- MgSiO3 post-perovskite (Cmcm), at 3 GPa: PET-OMat-S (machine-learned potential) volume per atom 8 A^3/atom [lab value: MgSiO3 (Pbca) at ambient pressure: volume 10.40 Å³/atom (diffraction)]
- C₂₆H₁₈Se₂ (P1̄): r2SCAN+D3(BJ) (remark: without LO-TO splitting) ω_max(Γ) 3204 cm^-1
- AuRh7 (Fm-3m), -1.2% uniaxial strain along [110]: r²SCAN crystal density 13.51 g/cm3, average nearest-neighbor distance 2.684 Å, minimum first-shell distance around Rh 2.684 Å, distance from Rh to its farthest first-shell neighbor 2.720 Å, ⟨ε_⊥⟩ 0.341 %
- HfTa₂VC₃ (R3m): PBEsol+DMFT largest lasting magnetic moment of any d shell in the paramagnetic regime 0.278 μB, largest unscreened (instantaneous) d-shell local moment 1.794 μB, ratio of the quasiparticle effective mass to the band mass 1.105
- In₄Al₂P₃As₃ (P3m1): PBEsol reciprocal of the direction-averaged inverse hole effective mass 0.147 m_e, median optical transition energy E_med 3.834 eV
- trirutile ZnTa₂O₆: TASK strong-absorption onset (α = 10 μm⁻¹) 4.569 eV, optical reflectance for 589 nm light 13.78 %, n at 589 nm 2.180, k at 589 nm 0.000, n at 193 nm 2.260, k at 193 nm 1.540
- Hf₄ZrTiS₂Se₁₀ (P1), biaxial ε_∥ = +3%, (001) plane: rev-vdW-DF2 volume per atom 25 A^3/atom
- InCuTiCl₆ (P312), +1.5% biaxial strain in (0001), no Poisson relaxation: HSE06 computed minimum vertical band gap 1.637 eV
- Ta2Nb2CN3 (Cm), -1% uniaxial strain along [100]: PBEsol volume per atom 10 A^3/atom
- CsCdCl2Br (P4/mmm): PBEsol C33 60.15 GPa, C44 11.10 GPa, Hill-averaged Poisson ratio 0.304, polycrystalline longitudinal sound velocity 3.492 km/s, polycrystalline transverse sound velocity 1.854 km/s, Debye temperature from elastic constants 198.9 K
- Mg₃Pt₃Zn₂ (Immm), biaxial ε_∥ = +1%, (001) plane: SevenNet-0 (machine-learned potential) strain-induced change in total energy 1.131 meV/atom, ⟨σ_∥⟩ (tension positive) 1.131 GPa
- Mn₄AgC₂As (P6̄m2): PBEsol+DMFT largest lasting magnetic moment of any d shell in the paramagnetic regime 2.379 μB, largest unscreened (instantaneous) d-shell local moment 2.869 μB